Computed values

With PBEsol, we obtain for orthorhombic perovskite rubidium niobate (under uniaxial strain of +2.4% in the [001] direction) (remark: without LO-TO splitting) a top optical phonon of 631 cm⁻¹.

Calculations on MgCoF5 (space group C2/c) with r²SCAN yield a net moment of 0.00 μB per atom.

Calculations on a nanosheet of MoReS2Se2 (both in-plane lattice constants changed by +0.8%) with PBE yield a density of states within about 0.2 eV of the Fermi level of 0.553 states/eV per atom, an energy relative to the unstrained cell of 1.171 meV/atom and a mean in-plane stress, positive in tension of 0.725 N/m.

Calculations on Cd2Zn3Se4Te (space group Imm2) with revPBE (remark: doubtful) yield a hole mass (harmonic mean over directions) of 0.209 m_e.

Calculations on NbSi4W (space group C2/m) with PET-MAD-S 1.6 (machine-learned potential) yield a volume of 13.9 Å³ per atom.

With MACE-MPA-0 (machine-learned potential), we obtain for TlGaTeSe (space group Amm2) an energy of formation of -0.48 eV per atom.

Calculations on NTeZr2 (space group Pmm2) with SevenNet-l3i5 (machine-learned potential) (remark: without LO-TO splitting) yield a top optical phonon of 335 cm⁻¹.

In the lab, unstrained FeNi (alloy, Fm-3m) shows an ordered moment of 2.6 μB (for Fe, neutron diffuse scattering). With LDA, we obtain for FeNi (space group P-6m2) (under uniaxial strain of -2.4% in the [1-100] direction) a density of states within about 0.2 eV of the Fermi level of 1.054 states/eV per atom, a mean Fermi velocity of 3.026 10⁵ m/s, a spin polarisation near the Fermi level of -28.35 % and a largest spin moment on one atom of 2.220 μB.

With PBE, we obtain for ScVSn2 (space group Pmn21) (spins ferromagnetic) a net moment of 0.36 μB per atom.

With PBE+rVV10L, we obtain for S2Se2VW (space group P3m1) (biaxially strained by +2% in the (0001) plane, cell otherwise fixed) a density of states within about 0.2 eV of the Fermi level of 0.255 states/eV per atom, a spin polarisation near the Fermi level of -54.92 % and a largest spin moment on one atom of 0.792 μB.

Calculations on L11 CuNi (biaxial ε∥ = -1.2%, (0001) plane) with MACE-MPA-0 (machine-learned potential) yield an energy relative to the unstrained cell of 3.941 meV/atom and a mean in-plane stress, positive in tension of -4.783 GPa.

With PBEsol, we obtain for S4SnSr2 (space group Ama2) (biaxial ε∥ = +2.4%, (010) plane) a mean electron mass of 0.38 electron masses.

With r²SCAN, we obtain for ordered Cd0.1Zn0.9 (space group Amm2) (biaxial ε∥ = -0.75%, (001) plane) (remark: doubtful) an energy relative to the unstrained cell of 0.680 meV/atom.

With PBEsol, we obtain for AlGaNiRu (space group P4mm) (biaxial ε∥ = -1%, (001) plane) a strain normal to the (001) plane of 0.920 %.

With r²SCAN, we obtain for CaMn2P2 (space group P-3m1) (antiferromagnetic order between adjacent (11-20) planes) (remark: doubtful: it includes the strain energy of another functional's geometry) an energy relative to the ferromagnetic start of -237.0 meV per Mn atom.

When unstrained TiO2 (anatase, I41/amd) is measured, the electron mass is 1 m_e (single crystal). With GFN1-xTB (tight binding), we obtain for TiO2 (titanium dioxide) (space group Fd-3m) (biaxial ε∥ = -1.2%, (001) plane) a mean electron mass of 1.74 electron masses.